Calculated properties

PBEsol gives Ba2CaPt7Al2 in R-3m (remark: doubtful: it relaxed to a cell whose proportions differ from the given one's by over 8%) an electronic DOS in a window of about ±0.4 eV centered on the Fermi energy of 0.381 states/eV per atom.

r2SCAN predicts that monoclinic V$_2$O$_3$ (vanadium sesquioxide) in C2/m has a formation energy from the elements of -2.44 eV per atom. Measurements on V2O3 (R-3c) find a formation enthalpy of -1219 kJ/mol, or -2.526 eV/atom (298 K, Kubaschewski thermochemical tables).